DFT results

[r2SCAN] Sb2O3 (space group P6_3mc, hexagonal): calculated electronic band gap = 1.2 eV; vs expt.: Sb2O3 (Fd-3m): optical gap = 4.0 eV (roughly, for indirect transitions, at an unstated temperature, by optical measurements)